Compound, Space group, System, Functional, Remark, Result, lab value
RhCo₂Ag, P3m1, -, AM05, -, E_form 0.22 eV/atom, -
In₆GaTe₆Se, R3m, (0001) in-plane biaxial strain of +1%, PBEsol, -, "near-Fermi-level density of states (DOS, window half-width ≈ 0.4 eV) 0.408 states/eV per atom; avg. in-plane stress (+ = tension) 0.609 GPa", -
Mg₂ScNbO₆, P4/mmm, -, MACE-MPA-0 (machine-learned potential), -, frequency of the lowest Γ-point optical mode (negative values denote imaginary frequencies) -264.4 1/cm, -
Ti₅Nb₃, Pm, -, r2SCAN, -, "near-Fermi-level density of states (DOS, window half-width ≈ 0.2 eV) 1.054 states/eV per atom", -
VSiC2, P63mc, on the lattice of ZrSiC2, r2SCAN, -, electronic DOS g(E_F) 0.564 states/eV per atom; spin polarization around the Fermi energy 100 %; maximum local spin moment 0.907 Bohr magnetons, -
monoclinic InGaO₃, C2/m, -, PBE, -, average volume per atom 12.9 Å³ per atom, InGaO3 (P63/mmc): volume 11.42 Å³/atom (diffraction)
epsilon-MoO₃, -, -, HSE06@PBE, -, calculated electronic band gap 3.44 eV, "MoO3 (Pnma): band gap 2.8 eV (powder, diffuse reflectance)"
HgZn2O3, C2, -, MACE-MPA-0 (machine-learned potential), -, average volume per atom 14.2 Å³ per atom, -
body-centered cubic Sr, -, (001) in-plane biaxial strain of -0.8%, r2SCAN, -, "near-Fermi-level density of states (DOS, window half-width ≈ 0.2 eV) 1.192 states/eV per atom", -
SnGe₃, P-3m1, -, PET-OMat-S (machine-learned potential), without LO-TO splitting, highest-frequency Γ mode without LO–TO splitting 260 1/cm, -
Na₂HgI₄, I-4, (001) in-plane biaxial strain of -2%, PET-OMat-S (machine-learned potential), -, average volume per atom 46.1 Å³ per atom, -
ZrO₂, P4₂/nmc, -, PET-OMat-S (machine-learned potential), without LO-TO splitting, highest-frequency Γ mode without LO–TO splitting 621 1/cm, "highest zone-centre phonon 648 cm⁻¹ (tetragonal, powder, Raman spectroscopy)"
HfS₂, Pa-3, -, LDA, -, average volume per atom 19.5 Å³ per atom, -
BaSrTi₂O₆, Fm-3m, -, PBEsol, -, bulk modulus K 182 GPa, -
Ta₃W₂Pt₅, P4/mmm, (001) in-plane biaxial strain of -0.75%, TPSS, -, calculated electronic band gap 0.00 eV, -
Ti₂TaHfSi₄, Pmmm, (001) in-plane biaxial strain of -1%, PBEsol, -, average volume per atom 15.0 Å³ per atom, -
YScInN₃, P-3m1, "33% unlike-species pairs, P-3m1 ordering", PBE, -, average volume per atom 13.1 Å³ per atom, -
α-V₂O₅, Pmmn, P = 1 GPa, r2SCAN+D3(BJ)-ATM, -, average volume per atom 12.3 Å³ per atom, V2O5 (Pmmn) at ambient pressure: volume 12.91 Å³/atom (diffraction)
B2 TiFe, -, "+3.6% equibiaxial strain in (001), other strain components zero", r2SCAN, -, frequency of the lowest Γ-point optical mode (negative values denote imaginary frequencies) 221.6 1/cm, -
TaSbS₅, I4mm, -, PBE, -, average volume per atom 34.9 Å³ per atom, -
ScBN₂, R-3m, -, r2SCAN+D3(BJ)-ATM, without LO-TO splitting, highest-frequency Γ mode without LO–TO splitting 760 1/cm, -
TaNbN2, Fdd2, -, MACE-MPA-0 (machine-learned potential), -, Voigt–Reuss–Hill shear modulus 177.0 GPa; E_VRH 453.4 GPa; highest Γ-point phonon frequency of the simulation cell 631.5 1/cm; energy relative to the ordered Pmma structure -3.591 meV per atom; ν_VRH 0.281; v_L (polycrystal) 7.080 km s⁻¹, -
spinel CdCr₂S₄, -, -, SevenNet-l3i5 (machine-learned potential), -, bulk modulus K 77 GPa, -
ZrTi₅N₆, C2/m, uniaxial [100] strain of -1.2%, PET-OMat-S (machine-learned potential), -, elastic strain energy 1.557 meV per atom; uniaxial stress σ (positive in tension) -4.133 GPa, -